First-principles data

CeNi2SiGe(100) surface (space group I4mm), 8.2 Å thick film by PBE → computed energy gap 0.0 eV
Mg4SnSiO8 (space group F-43m), neutral Sn-on-Mg antisite, 28-atom cell by PBE0@PBE → computed ε(lowest unoccupied) − ε(highest occupied) 2.405 eV
Pb4Se3Te (space group C2/m) by revPBE (remark: doubtful: it includes the strain energy of another functional's geometry) → formation energy from the elements -0.5 eV atom⁻¹
WMo (space group P21/m), (001) surface, 5.1 Å film by PET-OMAD-S (machine-learned potential) → surface energy 3.5 J m⁻²
TiN, Ta_Ti center, substitution level 1/16 by LDA (remark: doubtful: it includes the strain energy of another functional's geometry) → ΔE_sub 1.6 eV
YTaGa6(100) surface (space group I4mm), 4.0 Å thick film by PBE → average nearest-neighbour interatomic distance 2.622 Å, vertical distance between the film's topmost and bottommost nuclei 3.329 Å, separation of the closest pair of atoms 2.458 Å
Ba4Ge2Se4Te3S (space group Pm) by r2SCAN → formation energy from the elements -1.5 eV atom⁻¹
chalcopyrite LiGaSe2 by MACE-MPA-0 (machine-learned potential) → V/N 24 Å3/atom [expt.: LiGaSe2 (Pna21): volume 22.98 Å³/atom (diffraction)]